DFT results

crystal	symmetry	system	method	remark	result	measured
cubic Nb4GaO8	F-43m	-	MACE-MPA-0 (machine-learned potential)	-	cell volume per atom 12 Å³ per atom	-
L21 TiCu2Al	-	-	HISS	-	cell volume per atom 13 Å³ per atom	volume = 13.66 Å³/atom (diffraction)
Ti2Pd4Ni2B	I4/mmm	-	MACE-MPA-0 (machine-learned potential)	-	cell volume per atom 14 Å³ per atom	-
tetragonal Pb3Hg2S5	I4/mmm	-	DFT-PBEsol	-	polycrystalline shear modulus in the Voigt-Reuss-Hill approximation 26.47 GPa; Hill-averaged Young's modulus 69.43 GPa; C11 83.20 GPa; C12 48.61 GPa; C13 38.66 GPa; C33 143.4 GPa	-
monoclinic BiS2	C2/m	-	CHGNet 0.3.0+D3(BJ) (machine-learned potential)	-	cell volume per atom 22 Å³ per atom	-
cubic Cs2ScAgH6	Fm-3m	-	PET-MAD-S 1.6 (machine-learned potential)	without LO-TO splitting	ω_max(Γ) 1160 cm⁻¹	-
zinc-blende AlP	F-43m	-	DFT-r2SCAN	without LO-TO splitting	ω_max(Γ) 439 cm⁻¹	zone-centre TO phonon = 54.6 meV (300 K)
rhombohedral YBO3	R-3c	-	DFT-PBEsol	-	transverse sound velocity v_t of the polycrystalline aggregate 3.699 km/s; θ_D^el 543.1 K	-
Sc3Fe2Cu	P4/mmm	-	PBEsol+DMFT	-	computed band gap 0.0 eV	-
alpha-CF4	C2/c	at p = 1.5 GPa	DFT (LDA)	-	cell volume per atom 9 Å³ per atom	CF4 (C2/c) at ambient pressure: volume = 13.32 Å³/atom (diffraction)
tetragonal Hf4NbN4	I4/m	-	r2SCAN-L	-	computed band gap 0.0 eV	-
Fe3Ir2PdNi6	Pmm2	on the lattice of Fe3Co2PdNi6	HSE12s	doubtful: it relaxed to a cell whose proportions differ from the given one's by over 8%	computed band gap 0.0 eV	-